First-principles data

YPdP (#194); HISS (remark: without LO-TO splitting); highest Γ-point phonon frequency 310 cm⁻¹
MgGa2SiN4 (I-42m), -1.5% biaxial strain in the (001) plane; DFT-PBEsol (remark: without LO-TO splitting); highest Γ-point phonon frequency 805 cm⁻¹
BeCd2Zn5Te8 (#160); MACE-MPA-0 (machine-learned potential) (remark: without LO-TO splitting); highest Γ-point phonon frequency 464 cm⁻¹
CsH2I (#59); DFT-r2SCAN (remark: without LO-TO splitting); highest Γ-point phonon frequency 4346 cm⁻¹
CuYSn (#186); DFT-PBEsol (remark: without LO-TO splitting); highest Γ-point phonon frequency 196 cm⁻¹
Ca2MoCuN2 (#47); PET-OMat-S (machine-learned potential) (remark: without LO-TO splitting); highest Γ-point phonon frequency 762 cm⁻¹
NaAg4Br5 (#139); DFT-PBEsol (remark: without LO-TO splitting); highest Γ-point phonon frequency 180 cm⁻¹
CuTi2As3 (#115); PET-OMat-S (machine-learned potential) (remark: without LO-TO splitting); highest Γ-point phonon frequency 260 cm⁻¹
YRu2GeP (#107); DFT-PBEsol (remark: without LO-TO splitting); highest Γ-point phonon frequency 392 cm⁻¹
AlSb (F-43m), +1% uniaxial strain along [110]; DFT-PBEsol (remark: without LO-TO splitting); highest Γ-point phonon frequency 311 cm⁻¹ [experiment: unstrained AlSb (F-43m): highest zone-centre phonon 319 cm⁻¹ (infrared reststrahlen reflectivity)]
VNiAs (#189); MACE-MPA-0 (machine-learned potential) (remark: without LO-TO splitting); highest Γ-point phonon frequency 281 cm⁻¹
AgCu2Al3 (#164); DFT-HSE06 (remark: without LO-TO splitting); highest Γ-point phonon frequency 298 cm⁻¹
ordered Ba1.5Sr0.5AuO2Br (#8); DFT-r2SCAN (remark: without LO-TO splitting); highest Γ-point phonon frequency 589 cm⁻¹
Ga2SeTe2 (#166); optPBE-vdW (remark: without LO-TO splitting); highest Γ-point phonon frequency 160 cm⁻¹
ordered In0.5Al0.25Ga0.25Te (#1); PET-OMAD-S (machine-learned potential) (remark: without LO-TO splitting); highest Γ-point phonon frequency 314 cm⁻¹
NbCoSi (P4/nmm); DFT-HSE06 (remark: without LO-TO splitting); highest Γ-point phonon frequency 439 cm⁻¹
ordered Na0.5Li0.5S (#187); DFT (LDA) (remark: doubtful: this method may have relaxed the cell to another structure than the given one; without LO-TO splitting); highest Γ-point phonon frequency 433 cm⁻¹
RaBaSe2 (#166), cell parameters taken from RaSrSe2; DFT-r2SCAN (remark: without LO-TO splitting); highest Γ-point phonon frequency 147 cm⁻¹
BaAgSn (Imm2); PET-OMat-S (machine-learned potential) (remark: without LO-TO splitting); highest Γ-point phonon frequency 124 cm⁻¹
Ta2AlCo5 (C222), -1.2% uniaxial strain along [100]; DFT-PBEsol (remark: without LO-TO splitting); highest Γ-point phonon frequency 388 cm⁻¹
InAlS3 (R3c), -4.5% uniaxial strain along [0001]; DFT-PBEsol (remark: without LO-TO splitting); highest Γ-point phonon frequency 385 cm⁻¹
KNa2LaI6 (#146), (0001) plane strained biaxially by +0.5%; DFT-r2SCAN (remark: without LO-TO splitting); highest Γ-point phonon frequency 148 cm⁻¹
Ba2PtSe (#166); PET-OMat-S+D3(BJ) (machine-learned potential) (remark: without LO-TO splitting); highest Γ-point phonon frequency 126 cm⁻¹
BaSrMgTeO6 (Cm); DFT-r2SCAN (remark: doubtful; without LO-TO splitting); highest Γ-point phonon frequency 753 cm⁻¹
ordered Mg0.5Hg0.5Te (#156), under an applied pressure of 3 GPa; DFT-r2SCAN (remark: without LO-TO splitting); highest Γ-point phonon frequency 271 cm⁻¹
D022 zirconium trialuminide; HISS (remark: without LO-TO splitting); highest Γ-point phonon frequency 354 cm⁻¹
MgGeTe2 (#166); AM05 (remark: without LO-TO splitting); highest Γ-point phonon frequency 216 cm⁻¹
Sn4PbSe5 (#87), under an applied pressure of 2 GPa; DFT-r2SCAN (remark: without LO-TO splitting); highest Γ-point phonon frequency 136 cm⁻¹
ordered Ga0.8Al0.2Sb (#44), strained +4.5% in shear between [001] and [010]; DFT-r2SCAN (remark: without LO-TO splitting); highest Γ-point phonon frequency 321 cm⁻¹
PdRh2Ga3 (#123); PET-OMat-S (machine-learned potential) (remark: without LO-TO splitting); highest Γ-point phonon frequency 215 cm⁻¹
F (Fmmm), at 2 GPa; r²SCAN+D3(BJ) (remark: without LO-TO splitting); highest Γ-point phonon frequency 1031 cm⁻¹
SrNiGaGe2 (#107); MACE-MPA-0 (machine-learned potential) (remark: without LO-TO splitting); highest Γ-point phonon frequency 213 cm⁻¹